{"formula": "orthorhombic PtZrGe", "sg": "Pnma", "case": "(001) in-plane biaxial strain of -0.5%", "expt.": "unstrained PtZrGe (Pnma): volume = 16.91 Å³/atom (295 K, diffraction)", "xc": "PBEsol", "average volume per atom [Å³ per atom]": 16.7}
{"formula": "trigonal Ti3SeTe5", "sg": "P3m1", "case": "[1-100], [11-20] shear strain component = +4.5%", "xc": "HSE06+D3(BJ)", "average DOS within approximately ±0.2 eV of the Fermi level [states/eV per atom]": 0.249}
{"formula": "Ti3MoSi2", "sg": "P-3m1", "xc": "r2SCAN", "theoretical density [g cm⁻³]": 5.526, "average nearest-neighbour interatomic distance [Å]": 2.582, "cell length a [Å]": 4.422, "lattice parameter c [Å]": 5.247, "average nearest-neighbor distance at the 14-coordinate Si site [Å]": 2.916}
{"formula": "tetragonal Ba5Sb2OSe", "sg": "P4/mmm", "xc": "MS-B86bl", "conduction-band effective mass [m0]": 0.26}
{"formula": "triclinic Cd2Ba7Li2P12O40", "sg": "P-1", "xc": "r2SCAN+rVV10", "conduction-band effective mass [m0]": 0.83}
{"formula": "rhombohedral Ta2Ti2HfN5", "sg": "R-3m", "case": "lattice fixed to that of HfTi2Mo2N5", "xc": "r2SCAN", "average nearest-neighbour interatomic distance [Å]": 2.159, "average nearest-neighbor distance at the 6-coordinate Ta site [Å]": 2.185}
{"formula": "rhombohedral ordered Mg0.4Hg0.6S0.2Se0.8", "sg": "R3m", "xc": "LDA", "average volume per atom [Å³ per atom]": 26.9}
{"formula": "trigonal BiInAu2Ni", "sg": "P3m1", "case": "lattice fixed to that of PdAu2InBi", "xc": "HISS", "average DOS within approximately ±0.2 eV of the Fermi level [states/eV per atom]": 0.396}
{"formula": "monoclinic C28H16N2", "sg": "C2/c", "expt.": "volume = 10.38 Å³/atom (190 K, diffraction)", "xc": "HSE06+D3", "average volume per atom [Å³ per atom]": 10.4}
{"formula": "FePt2Rh", "sg": "I-4m2", "xc": "v2-sregTM", "magnetic moment [μB per atom]": 0.94}
{"formula": "rhombohedral InSc2O", "sg": "R-3m", "xc": "MACE-MPA-0 (machine-learned potential)", "remark": "without LO-TO splitting", "maximum zone-center phonon frequency (no LO-TO splitting) [1/cm]": 318}
{"formula": "SrCaPtCuAl4", "sg": "C2", "case": "C2 order", "xc": "PBEsol", "average DOS within approximately ±0.4 eV of the Fermi level [states/eV per atom]": 0.424, "energy difference ΔE with respect to the Amm2 ordered configuration [meV/atom]": 3.061}